DFT results

Q: What does r²SCAN give for Ba1 Nb2 O11 V2 in R-3m, no. 166?
A: The volume is 15.7 Å³ per atom.

Q: What does r²SCAN give for the (10-11) facet of N2 Sc1 Ti1 in R-3m, no. 166 (outermost layer Sc, subsurface N and, on the other side, outermost layer N, subsurface Ti)?
A: The mean surface energy is 2.68 J/m² and the mean tensile surface stress averaged over directions is 0.2 N/m.

Q: What does r2SCAN with HSE06 band edges give for V_S in Ag2 Cd1 Ge1 S4 in Pmn2_1, no. 31 (4b site (0.23, 0.83, 0.88), under growth conditions most favorable to the defect) (remark: further charges may be stable)?
A: The formation energy with Fermi level in mid gap is 1.59 eV.

Task: estimate the r2SCAN with HSE06 band edges result for Tm_In in ordered In0.125Ga0.875N in Cm, no. 8 (μi fixed by the host's decomposition phases).
Answer: formation energy with Fermi level at valence band top (charge 0) 1.08 eV

Task: estimate the r²SCAN result for the (11-21) facet of Ni1 Sc1 Sn1 in P-62m, no. 189 (outermost layer Ni, subsurface Sn and, on the other side, outermost layer 2 Ni, subsurface 2 Sc).
Answer: mean surface energy 1.21 J/m² and mean tensile surface stress averaged over directions 1.4 N/m

Task: estimate the HSE06 result for Te vacancy in HgZn2Te3 in Cc (site 4a at 0.14 0.09 0.39).
Answer: transition level above valence band (+2/0) 0.54 eV, transition level below conduction band (+2/0) 0.89 eV, transition level above valence band (0/-2) 1.06 eV and transition level below conduction band (0/-2) 0.38 eV

Task: estimate the r2SCAN+rVV10 with HSE06 band edges result for Sb on In's site in InAlSb2 in P-4m2 (in the growth that favours it most) (remark: further charges may be stable).
Answer: formation energy with Fermi level at valence band top (charge +2) 0.53 eV, formation energy with Fermi level at valence band top (charge +1) 0.79 eV and formation energy with Fermi level at valence band top (charge 0) 1.43 eV

Task: estimate the r²SCAN result for the (010) facet of orthorhombic strontium stannate in Pnma, no. 62 (outermost layer SrO, subsurface O, from the bulk band edges).
Answer: electron affinity 1.80 eV

Q: What does r2SCAN+rVV10 give for the (110) facet of As2 B1 Rb3 in C2/c, no. 15 (outermost layer RbAs, subsurface Rb, from the bulk band edges)?
A: The electron affinity is 1.22 eV.

Q: What does r²SCAN give for a dilute Ba solute in L10 CoPt in P4/mmm (remark: it replaces Co; with a chemical potential of -0.1 eV for the replaced atom)?
A: The heat of solution from its element is 2.98 eV.

Task: estimate the r²SCAN result for the (100) facet of Cr1 La1 O1 S2 in Pnma, no. 62 (outermost layer S, subsurface Cr).
Answer: filled surface states above valence top 0.14 eV, empty surface states below conduction bottom 0.22 eV and tensile surface stress averaged over directions 1.8 N/m

Task: estimate the r²SCAN result for V_Y× in Pd5 Y3 in Cmcm, no. 63 (4c position, (x, y, z) = (0, 0.12, 0.25), yttrium-rich environment).
Answer: defect formation energy 3.02 eV

Q: What does r²SCAN give for the (110) surface of MgO2 in Pa-3 (ending in O over Mg2O2)?
A: The outer atoms move out from slab middle (O) is 0.00 Å.

Task: estimate the r²SCAN result for the (011) facet of Na2S2O6·2H2O in Pnma, no. 62 (outermost layer H, subsurface O).
Answer: theoretical gap at face 6.06 eV

Task: estimate the r²SCAN result for the (100) surface of Pd in Fm-3m (ending in Pd over Pd).
Answer: work function 5.05 eV
As measured, it has a work function of 5.48 eV ((100) face, from a review of measurements).

Task: estimate the r2SCAN+rVV10 result for V_Ca× in anti-K2NiF4-type Ca4Bi2O (4c position, (x, y, z) = (0, 0.5, 0), calcium-rich environment).
Answer: defect formation energy 3.22 eV